DFT results

r²SCAN, with HSE06's ε∞ gives strontium copper oxychloride [I4/mmm] a static permittivity of 10. In experiments on it, the static permittivity is 8.3 (quoted experimental value).

HSE06 gives spinel zinc gallate [Fd$\bar{3}$m] a volume of 10 Å³ per atom.

HSE06 gives potassium dimolybdate [P$\bar{1}$] (remark: of the electrons alone, at long wavelengths) a refractive index of 1.70 and a birefringence of 0.183.

HSEsol gives alpha-zirconium an isotropic shear modulus of 51.9 GPa, an isotropic Young's modulus of 133 GPa, an isotropic Poisson's ratio of 0.285, an elastic constant C11 of 176 GPa, an elastic constant C12 of 64.2 GPa and an elastic constant C13 of 65.8 GPa. When it is measured, the shear modulus is 36 GPa (polycrystal, 298 K, arc-melted sponge Zr, dynamic), the Young's modulus is 94 GPa (commercially pure), the Poisson's ratio is 0.34 (298 K), the C11 is 143.4 GPa (hcp, single crystal, 298 K), the C12 is 72.5 GPa (alpha, hcp, single crystal, 292.85 K, adiabatic) and the C13 is 65.88 GPa (α (hcp), single crystal, 298 K, adiabatic).

vdW-DF-cx predicts that In$_2$Ba$_2$Se$_5$ [Pbca] has a volume of 30 Å³ per atom. Measurements on it find a volume of 30.57 Å³/atom (diffraction).

r²SCAN gives cubic perovskite cesium calcium chloride [Pm$\bar{3}$m] an energy of formation of -2.6 eV per atom.

revTPSS gives chalcopyrite CuGaSe2 [I-42d] a volume of 22 Å³ per atom. As measured, it has a volume of 21.76 Å³/atom (293 K, diffraction).

G0W0@PBE predicts that BaNaP$_3$O$_9$ [P2$_1$2$_1$2$_1$] (geometry optimized with r2SCAN) has a calculated least direct gap of 8.95 eV.